Simulation summary

HSE06 hybrid DFT predicts that HoFeO3 (Pnma) has a volume of 11 Å³/atom. Experimentally, it has a volume of 11.22 Å³/atom (diffraction). B3LYP gives 413 MAX phase AlTi4N3 a volume of 11 Å³/atom. As measured, it has a volume of 11.33 Å³/atom (diffraction). HSE06 hybrid DFT predicts that RuSe2 (Pa-3) has a volume of 17 Å³/atom. As measured, it has a volume of 17.42 Å³/atom (diffraction). r2SCAN meta-GGA gives BeTe (F-43m) a volume of 23 Å³/atom. HSE06 hybrid DFT gives osmium (P6_3/mmc) a volume of 14 Å³/atom. Experimentally, it has a volume of 13.98 Å³/atom (diffraction). PBE0 predicts that D022 titanium trialuminide (I4/mmm) has a volume of 16 Å³/atom. PBE+U gives cobalt triantimonide (Im-3) a volume of 24 Å³/atom. As measured, it has a volume of 23.05 Å³/atom (diffraction). vdW-DF3-opt2 predicts that C6 Cr23 (Fm-3m) has a volume of 10 Å³/atom. Experiment gives C6 Cr23 (Fm-3m) a volume of 10.41 Å³/atom (diffraction).